- ferroelectric NaNO$_{2}$: AM05 elastic tensor component C$_{33}$ 53.7 GPa, elastic tensor component C$_{44}$ 11.8 GPa, elastic tensor component C$_{66}$ 10.0 GPa
- schafarzikite (FeSb$_{2}$O$_{4}$): LAK ΔE$_{f}$ -1.4 eV/atom
- orthorhombic ZnSiN$_{2}$ (Pna2$_{1}$, No. 33): optB88-vdW computed E$_{g}$ (direct) 3.59 eV
- Tl6SeI4 (P4/mnc): revPBE (remark: it relaxed far from the starting structure) ΔE$_{f}$ -0.6 eV/atom; vs experimental value: formation enthalpy -609.7 kJ/mol (298 K, EMF)
- ThOS (P4/nmm, No. 129): HSE06, corrected for spin-orbit coupling computed VBM–CBM gap 1.9 eV; vs experimental value: band gap 2.22 eV (single crystal, single-crystal optical absorption)
- half-Heusler LaPdBi: PBE isotropic shear modulus 31.9 GPa, Young's modulus (isotropic average) 83.2 GPa, aggregate Poisson's ratio 0.302, elastic tensor component C$_{11}$ 122 GPa, elastic tensor component C$_{12}$ 44.0 GPa, elastic tensor component C$_{13}$ 44.0 GPa; vs experimental value: Young's modulus 83 GPa (half-Heusler, polycrystal, spark plasma sintered, PEM)
- KYbW2O8 (C2/c): PBE+U ΔE$_{f}$ -2.5 eV/atom
- MgO: r²SCAN+rVV10 ΔE$_{f}$ -3.0 eV/atom; vs experimental value: formation enthalpy -601.6 kJ/mol, or -3.118 eV/atom (298 K, microcrystal)
- B2 RhGa: PBE+D3 a-axis length 3.002 Å; vs experimental value: a = 3.01 Å (CsCl type)
- hcp Cd (P6$_{3}$/mmc, No. 194): OFR2 longitudinal sound speed c$_{l}$ 3.12 km/s, transverse sound velocity v$_{t}$ 1.66 km/s, Debye temperature 190 K; vs experimental value: longitudinal speed of sound 2800 m/s, or 2.8 km/s (typical value), transverse speed of sound 1.5 km/s (293 K, isotropic solid), Debye temperature 168 K (from elastic constants)
- CsCeCdSe$_{3}$ (Cmcm, No. 63): r²SCAN0 computed VBM–CBM gap 4.1 eV; vs experimental value: band gap 2.4 eV (orthorhombic)
- calcite CaCO$_{3}$: PBEsol, Reuss's bound at 300 K, on the crystal relaxed again in that bulk modulus 74 GPa; vs experimental value: bulk modulus 67 GPa (powder, synchrotron X-ray diffraction to 1.75 GPa)
- jeppeite (K$_{2}$Ti$_{6}$O$_{13}$): AM05 atomic volume 13 A^3/atom; vs experimental value: volume 12.73 Å³/atom (diffraction)
- olivine-type Cd$_{2}$GeO$_{4}$ (Pnma, No. 62): r²SCANh computed VBM–CBM gap 2.6 eV; vs experimental value: optical gap 3.15 eV (taken as an indirect transition, at an unstated temperature, from photoelectrolysis spectra)
- MgNi3C (Pm-3m): r²SCAN+D4 m$_{spin}$(Ni) 0.16 μB
- α-CoI$_{2}$ (P$\bar{3}$m1, No. 164): rev-vdW-DF2 a-axis length 3.869 Å, unit cell dimension c 6.266 Å; vs experimental value: a = 3.96, c = 6.65 Å (CdI2 type)